[BLYP] B2 AuZn: second-order elastic constant C44 = 18.27 GPa, polycrystalline Poisson's ratio ν (Hill average) = 0.453 [observed: C44 66.6 GPa (single crystal, 0 K, resonant ultrasound spectroscopy)]
[PBE] Na2TaNbO6 (space group R3): average volume per atom = 12.3 A^3/atom